Ag3FeV2O8 (C2/c): calculated and measured properties

Volume. Calculations give 13.08 Å³/atom with DFT-HSE06, 12.79 Å³/atom with DFT-r2SCAN and 12.83 Å³/atom with r2SCAN+U. Measurements give 12.84 Å³/atom (293 K, diffraction).